First-principles data

With MACE-MPA-0 (machine-learned potential), we obtain for HfZrSn2O8 (P-4m2) (remark: without LO-TO splitting) a highest-frequency Γ mode without LO–TO splitting of 632 1/cm. With PET-OMat-S (machine-learned potential), we obtain for CrMoC2 (#194) ((0001)-plane biaxial strain: -2%) an energy relative to the unstrained structure of 15.15 meV per atom and a mean in-plane stress (negative in compression) of -13.00 GPa. Calculations on IrCs2Cl6 (#225) with PW91 yield a D(E) averaged from about 0.2 eV below to about 0.2 eV above EF of 0.738 states/eV per atom, a spin polarization near EF of -86.97 % and a maximum local spin moment of 0.546 μ_B. As measured, Co (Fm-3m) at ambient pressure has a volume of 11.17 Å³/atom (diffraction). Calculations on fcc Co (P = 20 GPa) with GGA-PBEsol yield a volume of 9.8 Å³ per atom. Calculations on YAgSe2 (#156) (in the unit cell of AgBiSe2) with HSE06@PBE yield a calculated direct gap Eg,dir of 1.960 eV. Measurements on unstrained La (Fm-3m) find a volume of 37.03 Å³/atom (diffraction). Calculations on hcp La (#194) ((0001)-plane biaxial strain: +3%) with GGA-PBE yield a volume of 39.5 Å³ per atom. Calculations on Ca4SeTe3 (P-4m2) with B3LYP yield a calculated band-gap energy of 3.79 eV. In experiments on TiEuO3 (perovskite, slightly tetragonal at low temperature, I4/mcm), the saturation moment per atom is 1.346 μB (powder, SQUID magnetometry). With rSCAN, we obtain for cubic perovskite TiEuO3 a total magnetic moment per atom of 1.39 Bohr magnetons per atom. Calculations on PdCs2F6 (#225) (uniaxially strained by +2% along [111], zero transverse strain) with r²SCAN yield a me* of 3.38 m_e. As measured, GaP (F-43m) has a smallest direct gap of 2.88 eV (0 K, optical absorption). Calculations on zinc-blende GaP (#216) with GW (G₀W₀@LDA) yield a calculated direct gap Eg,dir of 2.672 eV. Calculations on Sn2CaSrO6 (#123) with GGA-PBE yield a lowest ω_opt(Γ) (< 0 if imaginary) of -125.4 1/cm. Calculations on In3Ag2RhCe (#115) with MACE-MPA-0 (machine-learned potential) (remark: without LO-TO splitting) yield a highest-frequency Γ mode without LO–TO splitting of 187 1/cm.